First-principles data

CaPtGe (P213) by r2SCAN meta-GGA => volume 22.4 Å³/atom; vs lab value: CaPtGe (Pnma): volume = 19.59 Å³/atom (diffraction)
V4FeOsSi2 (Pm), spin-unpolarized by r2SCAN meta-GGA => volume 12.3 Å³/atom
cubic antiperovskite Ba3SbN by HSE06 hybrid DFT => computed least direct gap 0.49 eV
ZrIrSb (Pnma) by r²SCAN+rVV10 => formation energy -0.74 eV/atom
KZn2P2 (I4/mmm) by r2SCAN meta-GGA => net magnetic moment 0.00 μB/atom
Li3RhIn2 (P-3m1) by r2SCAN meta-GGA => density 5.89 g/cm³, energy above competing phases 8 meV/atom, states at Fermi level 0.41 per eV per atom
PaTaN3 (Pnma) by r2SCAN meta-GGA => formation energy -1.62 eV/atom
HBO2 (Pna21) by r2SCAN meta-GGA => computed least direct gap 7.85 eV
MnCuP (Pnma) by GGA-PBE => volume 12.7 Å³/atom
Cu3PSe3S (Pmn21) by HSE06 hybrid DFT => computed least direct gap 1.46 eV
Li2GeCl6 (R-3) by r2SCAN meta-GGA => density 2.49 g/cm³, cohesive energy 3.10 eV/atom
SrAl2O4 (R-3) by r2SCAN meta-GGA => volume 14.4 Å³/atom; vs lab value: SrAl2O4 (P21): volume = 13.71 Å³/atom (diffraction)
La2MnSiF4 (P4/nmm) by r²SCAN+U => largest atomic moment 4.08 μB, magnetisation 0.00 T, size of the spin polarisation at Fermi level 0.0 %, lead of parallel spins over the best other order -237.1 meV per magnetic atom
MoSi2O5(PO4) (Ccc2) by r²SCAN+U (remark: the magnetic order is undecided) => net magnetic moment 0.00 μB/atom
NbAl4 (P4/nmm) by r2SCAN meta-GGA => computed band gap 0.00 eV
MnB2O4 (C2/c) by r²SCAN+U => volume 8.4 Å³/atom
ZnP2O6 (Cc) by r2SCAN meta-GGA => electronic permittivity by r2SCAN 2.53
Sr2Be(CN)2 (I4/mmm) by r2SCAN meta-GGA => formation energy -0.45 eV/atom
KNaO (P4/nmm) by HSE06 hybrid DFT => volume 16.4 Å³/atom
NaInS2 (R-3m) by HSE06 hybrid DFT => computed least direct gap 3.05 eV
NiFe3O6 (R3) by r²SCAN+U => density 5.37 g/cm³, states at Fermi level 0.271 per eV per atom
Lu3AlO6 (R-3) by GGA-PBEsol => density 8.77 g/cm³
Ti5SiAs2 (Amm2) by r2SCAN meta-GGA => formation energy -0.92 eV/atom
ZnMnO(PO4) (C2/c) by r²SCAN+U => volume 11.3 Å³/atom